DFT results

BLYP predicts that β-Lu2Si2O7 has a theoretical widest gap near the Fermi level of 4.896 eV and a theoretical gap between filled and empty levels of 4.896 eV. As measured, Lu2Si2O7 (C2/m) has an optical gap of 7.15 eV (10 K, exciton peak in synchrotron VUV luminescence excitation).
r2SCAN+rVV10 predicts that the (110) face of Tl2ReCl2Br4 in C2/m (film thickness 23.0 Å) (remark: not the ground state) has a surface energy of 0.2 J/m².
GGA-PBEsol gives a neutral Au-on-Pt antisite defect in PtAu in P4/nmm (36-atom host supercell) a density of states within about 0.4 eV of the Fermi level of 0.813 states/eV per atom.
rMS-RPBEl gives W substituting for Ta (12-fold site) in Ta3B2 in P4/mbm (1 of 18 replaced) a density of states within about 0.4 eV of the Fermi level of 0.251 states/eV per atom.
r2SCAN+rVV10 gives the neutral Au vacancy in Ti3AuN in Pm-3m (35-atom host supercell, chemical potentials taken from the elemental phases) (remark: doubtful: it includes the strain energy of another functional's geometry) a formation energy of 4.6 eV.
r2SCAN meta-GGA predicts that the (100) face of HfCoSi in I4/mmm (film thickness 7.4 Å) has a density of states within about 0.2 eV of the Fermi level of 0.593 states/eV per atom.
HSE06 hybrid DFT predicts that Ti4Co3Ni in Amm2 has a density of states within about 0.4 eV of the Fermi level of 0.491 states/eV per atom.
HSE06 hybrid DFT gives the (100) face of MgCd2Hg2S5 in Imm2 (film thickness 8.2 Å) a theoretical band gap of 2.1 eV.
PET-OMAD-S (machine-learned potential) gives Ga5P2Sb3 in Imm2 a volume of 25 Å³ per atom.
HSE06 hybrid DFT gives As substituting for Al (site 1 of 2) in SrAl4O7 in C2/c (1 of 16 replaced) a theoretical widest gap near the Fermi level of 4.861 eV and a theoretical gap between filled and empty levels of 4.861 eV. In experiments on SrAl4O7 (C2/c), the optical gap is 5.11 eV (powder, doped with 15% Dy3+, combustion synthesis, UV absorption).
DFT-LDA predicts that Cl substituting for S (next to 2 La, 3 Tl and 1 Y) in LaYTl2S4 in P2/m (1 in 16) has a theoretical widest gap near the Fermi level of 1.544 eV and a theoretical gap between filled and empty levels of 0.000 eV.
GGA-PBEsol gives Be2HgZnTe4 in P3m1 a volume of 26 Å³ per atom.
r2SCAN+SOC gives PdAgSn4 in P4/mmm (remark: doubtful: it includes the strain energy of another functional's geometry) a formation energy of -0.1 eV per atom.
r2SCAN+rVV10 predicts that In substituting for Ge in Co2AlGe in P4/mmm (1 of 8 replaced) (remark: doubtful: the cells may be in different spin or electronic states, so their differences needn't come from the stated change) has a density of states within about 0.4 eV of the Fermi level of 0.308 states/eV per atom.
r2SCAN+SOC predicts that the (110) face of Ca5Ag in P4/mmm (film thickness 10.6 Å) (remark: doubtful: it includes the strain energy of another functional's geometry) has a surface energy of 0.5 J/m².
GGA-PBEsol predicts that a neutral Sn-on-Te antisite defect (3-fold site) in SnSTe in R3m (24-atom host supercell) has a density of states within about 0.4 eV of the Fermi level of 0.417 states/eV per atom.